First-principles data

[PET-OMat-S (machine-learned potential)] ordered Ga0.2Sc0.8N (R3m): bulk modulus = 139 GPa
[MACE-MPA-0 (machine-learned potential)] Sr3Rh2O7 (I4/mmm): bulk modulus = 124 GPa
[PBEsol] Ca3NSb (Pm-3m): bulk modulus = 62 GPa
[SevenNet-l3i5 (machine-learned potential)] Sc2In3AlN6 (Pm): bulk modulus = 178 GPa
[PBE] rutile VO2: bulk modulus = 226 GPa; vs observed: VO2 (monoclinic M1, P21/c): bulk modulus 194 GPa (single crystal, 300 K, single-crystal XRD equation of state)
[EAM (force field)] FeCoNi2 (R-3m): bulk modulus = 159 GPa
[PBEsol] Y3Sc2InN6 (P2/m): bulk modulus = 182 GPa
[PET-OMat-S (machine-learned potential)] ordered Mg0.5Cd0.5WO4 (P2): bulk modulus = 124 GPa
[r2SCAN] bcc Fe: bulk modulus = 182 GPa; vs observed: bulk modulus 165 GPa
[PET-OMat-S (machine-learned potential)] ordered Zn0.75Hg0.25S0.25Te0.75 (Pmm2): bulk modulus = 44 GPa
[PBE] rock-salt AlN: bulk modulus = 247 GPa; vs observed: bulk modulus 295 GPa (powder, diamond anvil cell equation of state)
[rigid-ion Morse (force field)] Mg4Zn3O7 (Cm): bulk modulus = 177 GPa